DFT results

Crystal & Symmetry & System & measured & Theory & Volume [Å3/atom] \\
\hline
rutile HfO2 & No. 136 & ε_biax = -2% in the (001) plane & unstrained HfO2 (P21/c): volume = 11.53 Å³/atom (diffraction) & PET-MAD-S 1.6+D3(BJ) (machine-learned potential) & 12 \\
alpha-O2Te & - & ε_biax = +3% in the (100) plane & unstrained O2Te (P41212): volume = 14.66 Å³/atom (diffraction) & PET-OMAD-S (machine-learned potential) & 15 \\
YCo5 & P6/mmm & -1.5% uniaxial strain along [0001] & unstrained YCo5 (P6/mmm): volume = 14.06 Å³/atom (diffraction) & GGA-PBEsol & 13 \\
LaSb2SmTe2 & No. 99 & ε_biax = +1.5% in the (100) plane & - & GGA-PBEsol & 30 \\
L12 Au3Ni & - & - & - & SevenNet-l3i5 (machine-learned potential) & 16 \\
In2GaAlS6 & P-6m2 & at 1.5 GPa & - & GGA-PBEsol & 20 \\
In2SbAs & P-4m2 & at 4 GPa & - & rSCAN & 30 \\
Ga3N2P & No. 186 & at 3 GPa & - & GGA-PBEsol & 14 \\
C2NbTa & No. 166 & - & - & GGA-PBE & 11 \\
N3NbZr2 & No. 164 & ε_biax = -1% in the (0001) plane & - & GGA-PBEsol & 11 \\
VSi & Amm2 & -0.5% uniaxial strain along [001] & - & GGA-PBE & 13 \\
GdAlO3 & C2/m & - & GdAlO3 (Pnma): volume = 10.38 Å³/atom (295 K, diffraction) & SevenNet-l3i5 (machine-learned potential) & 12 \\
AuPd & No. 166 & - & - & GGA-PBE & 17 \\
CGe & No. 194 & - & - & DFT-LDA & 17 \\
N5Sc3Y2 & No. 166 & - & - & PET-OMAD-S (machine-learned potential) & 12 \\
GePdPt3Si3 & No. 6 & - & - & PET-OMat-S (machine-learned potential) & 16 \\
Hf3N4Ti & No. 139 & ε_biax = +2.4% in the (001) plane & - & PET-MAD-S 1.6 (machine-learned potential) & 12 \\
NZr & No. 194 & - & NZr (Fm-3m): volume = 11.99 Å³/atom (diffraction) & r2SCAN meta-GGA & 12 \\
Al2GaInN4 & No. 8 & - & - & GGA-PBEsol & 12 \\
AuLiO6Ta2 & No. 146 & - & - & GGA-PBE & 12 \\
CrLiO2 & No. 12 & - & CrLiO2 (R-3m): volume = 8.76 Å³/atom (diffraction) & GGA-PBE & 9 \\
CoCuMg14O16 & No. 123 & - & - & GGA-PBEsol & 9 \\
Cu2KSe4V & No. 40 & - & volume = 24.37 Å³/atom (293 K, diffraction) & MACE-MPA-0 (machine-learned potential) & 26 \\
cubic perovskite CdCsF3 & No. 221 & ε_biax = -2% in the (001) plane & - & SevenNet-0 (machine-learned potential) & 19 \\